Compound & Space group & Case & Theory & Calculated minimum vertical band gap [eV] & experiment \\
\hline
zinc aluminum selenide & I4̄, tetragonal & - & HSE06@PBE & 3.033 & band gap 3.52 eV (13 K, optical energy gap) \\
Hf₂SnSiO₈ & I4̄m2, tetragonal & +2% biaxial strain in the (001) plane, other dimensions held & PBE0@PBE & 5.906 & - \\
GaAl₂P₃ & Cmc2₁, orthorhombic & Cmc21 order with 33% unlike pairs & MS2 & 2.240 & - \\
InGaAlP3 & P3m1 & - & GW (G₀W₀@PBE) & 1.836 & - \\